Simulation summary

| Formula | Space group | System | Method | Remark | Result | experiment |
|---|---|---|---|---|---|---|
| Co3Al2B2 | P2/m | - | r²SCAN | - | density 6.19 g/cm³; energy above competing phases 19 meV/atom; cohesive energy 5.19 eV/atom; states at Fermi level 0.32 per eV per atom | - |
| La2Si3O9 | P-1 | - | r2SCAN0 | - | computed band gap 7.3 eV | - |
| tetragonal strontium niobium oxide Sr2NbO4 | #139 | - | r2SCAN+rVV10 | - | net moment 0.0 μB per atom | - |
| HfZr4C4 | C2/m | - | r²SCAN | - | energy of formation -1.0 eV per atom | - |
| PrMoN2 | Pnma | - | r²SCAN | - | bulk modulus 146 GPa | - |
| tetragonal palladium arsenide Pd3As | #82 | - | r²SCAN | - | volume 15 Å³ per atom | - |
| CaSc2O4 | Pnma | temperature: 300 | r²SCAN | - | lattice thermal conductivity along c at 300 K by the Boltzmann equation in r2SCAN 4.77 W/(m K) | - |
| monoclinic zirconium tin oxide ZrSnO4 | #13 | - | r2SCANh | - | computed band gap 5.1 eV | - |
| MgBe2As2 | P-3m1 | - | r2SCANh, of the electrons alone, at long wavelengths | - | birefringence 0.017; refractive index 3.015 | - |
| BaY2O4 | Pnma | element: Ba | r2SCAN, harmonic | - | lowest optical phonon at Γ (negative if imaginary) by r2SCAN 56 cm⁻¹; highest phonon at Γ without the LO shift by r2SCAN 573 cm⁻¹; lowest phonon among the waves that double the cell (negative if imaginary) by r2SCAN 41 cm⁻¹; most imaginary phonon (negative, or 0 if there is none) by r2SCAN 0 cm⁻¹; top of the phonon spectrum by r2SCAN 583 cm⁻¹; mean phonon frequency by r2SCAN 275 cm⁻¹ | - |
| cubic intermetallic ZrCu5 | #216 | - | GGA-PBEsol | - | bulk modulus 160 GPa | - |
| monoclinic yttrium copper tungsten oxide YCuW2O8 | #13 | - | r2SCAN+rVV10 | - | volume 12 Å³ per atom | volume 12.21 Å³/atom (diffraction) |
| sinoite (Si2ON2) | - | - | the Bethe-Salpeter equation for an X-ray absorption spectrum (on r2SCAN's bands) | - | cross-section at the first peak of the O K edge by the Bethe-Salpeter equation 3.09 Mb | - |
| Pr2SeS2 | P-3m1 | - | r²SCAN | - | lattice thermal conductivity along a at 300 K by the Boltzmann equation in r2SCAN 1.93 W/(m K); lattice thermal conductivity along b at 300 K by the Boltzmann equation in r2SCAN 1.93 W/(m K); lattice thermal conductivity along c at 300 K by the Boltzmann equation in r2SCAN 2.34 W/(m K); free path beyond which half of the heat is carried at 300 K by the Boltzmann equation in r2SCAN 15.5 nm; mean lattice thermal conductivity with one isotope of each element at 300 K by the Boltzmann equation in r2SCAN 2.08 W/(m K); share of the heat-carrying phonons' scattering that is by four-phonon collisions at 300 K by the Boltzmann equation in r2SCAN 8.9 % | - |
| monoclinic CaLaMgTaO6 | #4 | (1 0 0) face | r²SCAN | - | surface energy 1.4 J/m² | - |
| orthorhombic intermetallic La2YIr | #62 | - | r²SCAN | - | computed band gap 0.0 eV | - |
| orthorhombic SbO(PO4) | #19 | - | r²SCAN | - | energy of formation -1.9 eV per atom | - |
| hexagonal intermetallic CaCdSn | #189 | - | r²SCAN | only rough, in a semimetal | ratio of the second-greatest to the greatest of the three principal plasma energies 1 | - |
| tetragonal BaNi2As2 | - | - | r2SCAN+rVV10 | - | net moment 0.0 μB per atom | - |
| trigonal SrGe4O9 | #150 | - | AMSET (on r2SCAN's bands) | - | mobility of electrons in the photodiode 28.5 cm²/(V s); mobility of holes in the photodiode 0.8 cm²/(V s) | - |
| trigonal CaSnTeO6 | #149 | - | G0W0 from r2SCAN, before the exciton | - | computed band gap by G0W0, before the exciton 5.41 eV | - |
| tetragonal silver mercury indium telluride Ag3Hg2In3Te8 | #81 | - | r²SCAN | - | electron-phonon coupling λ with 0.1 holes per atom in r2SCAN 0.27; logarithmic mean energy of the phonons that couple with 0.1 holes per atom in r2SCAN 5.2 meV; superconducting temperature by anisotropic theory with 0.1 holes per atom in r2SCAN 0.0 K; superconducting temperature with 0.1 holes per atom in r2SCAN 0.0 K | - |
| orthorhombic intermetallic Dy3MgIn | #63 | (0 0 1) face | r²SCAN | - | work function 3.5 eV | - |
| hexagonal lithium barium antimonide LiBaSb | #194 | - | HSE | - | computed least direct gap 1.46 eV | - |
| tetragonal intermetallic LuCu4Al8 | #139 | - | Meep, on r2SCAN | - | wire-grid extinction ratio at 248 nm 22.6 dB; wire-grid transmittance at 248 nm 53 % | - |
| monoclinic lithium cadmium gallium sulfide LiCdGaS3 | #8 | - | HSE | - | computed band gap 2.9 eV | - |
| orthorhombic radium manganese titanium oxide Ra2MnTiO5 | #46 | - | r2SCAN+U | - | shear modulus 47 GPa; Young's modulus 118 GPa | - |
| tetragonal gold gallium selenide AuGaSe2 | #122 | (1 1 0) face | r2SCAN+rVV10 | perhaps lowered by a distortion | surface energy 0.3 J/m² | - |
| rhombohedral potassium copper arsenide K3Cu3As2 | #166 | - | r²SCAN | - | energy of formation -0.4 eV per atom | - |
| TiCoGe | P-62m | - | r²SCAN | - | energy of formation -0.6 eV per atom | - |
| cubic niobium zinc nitride Nb3Zn3N | #227 | - | r²SCAN | - | bulk modulus 185 GPa | - |
| orthorhombic NOF | #19 | - | the Bethe-Salpeter equation for an X-ray absorption spectrum (on r2SCAN's bands) | - | cross-section at the first peak of the N K edge by the Bethe-Salpeter equation 8.38 Mb | - |